Calculations on AlGaO3 (R3c) with MS2 (remark: doubtful: it includes the strain energy of another functional's geometry) yield a formation energy of -2.48 eV/atom.

With rVV10, we obtain for Li2SnN2 (11-20) (P-3m1, no. 164) (film 9.8 angstroms in thickness) a CBM depth below vacuum of 3.79 eV.

Calculations on N-site O (site 1 of 2) in AsPN2F4 (Cm, no. 8) (site fraction 1/6) with HSE06@PBE yield a calculated largest energy gap near the Fermi level of 2.978 eV, a calculated E_gap (HOMO-LUMO) of 1.859 eV, a net spin magnetisation per cell of 1 μ_B and a max. atomic spin moment ms of 0.210 μ_B.

Calculations on La substituting for Sr in SrPd2As2 (I4/mmm) (1 in 5) with PBE (remark: doubtful: it includes the strain energy of another functional's geometry) yield a ΔE_sub of -0.68 eV.

With PBE, we obtain for NbRu2Al (P4/mmm, no. 123) a DOS within ~0.2 eV of EF of 0.294 states/eV per atom and a ⟨vF⟩ of 4.596 10⁵ m/s.

Calculations on Mg2Zn2S3Se (11-20) (P3m1, no. 156) (film 7.9 angstroms in thickness) with PBE0@PBE yield a calculated bandgap energy of 4.46 eV.

With HSE06@PBE, we obtain for ordered CdSe0.5S0.5 (100) (Pmn21, no. 31) (film 6.4 angstroms in thickness) a calculated smallest direct gap of 2.426 eV.

With MACE-MPA-0 (machine-learned potential), we obtain for a neutral vacant Ge site in TiSnGe2O8 (Cmmm, no. 65) (pure-element reservoirs, 24-atom supercell) (remark: doubtful) a formation energy E_f of 10.45 eV.

With PBE+D3(BJ), we obtain for Se-site As (next to 2 Sn and 1 Zr) in ZrSnS2Se2 (Pm, no. 6) (site fraction 1/8) a ΔE_sub of 1.47 eV.

Calculations on the (100) surface of WRuO4 (Cmmm) (13.5 Å film) with PBEsol yield an electron work function of 5.69 eV.

With r2SCAN, we obtain for Al3As2P (Cmc21) an orientationally averaged effective hole mass (harmonic average) of 0.365 m_0.

Calculations on the (111) surface of Mo (Im-3m) (12.8 Å film) with CHGNet 0.3.0 (machine-learned potential) yield a surface energy per unit area of 2.40 J/m^2. When Mo (Im-3m) is measured, the mean surface energy is 1.96 J/m² (solid-vapor, at the melting point).

With MACE-MPA-0 (machine-learned potential), we obtain for a neutral vacant Cl site (4-fold site) in Cs2AgInBr3Cl3 (Fmm2, no. 42) (pure-element reservoirs, 30-atom supercell) a formation energy E_f of 1.78 eV.

Calculations on a neutral vacant S site (site 3 of 4) in ordered W0.75Mo0.25S2 (Pmm2, no. 25) (periodic cell with 24 atoms) with r²SCAN+D3(BJ) yield a calculated largest energy gap near the Fermi level of 0.540 eV and a calculated E_gap (HOMO-LUMO) of 0.540 eV. Experiment gives W0.75Mo0.25S2 (alloy, P63/mmc) a band gap of 2.27 eV (1 layer, 300 K, scanning tunnelling spectroscopy).

Calculations on Bi2Sb2Se3Te3 (Cm, no. 8) with PET-MAD-S 1.6 (machine-learned potential) (remark: without LO-TO splitting) yield a maximum zone-center phonon frequency (no LO-TO splitting) of 186 cm⁻¹.

With PBEsol, we obtain for trirutile-type magnesium ditantalate (001) (film 13.8 angstroms in thickness) an ionization energy of 7.43 eV.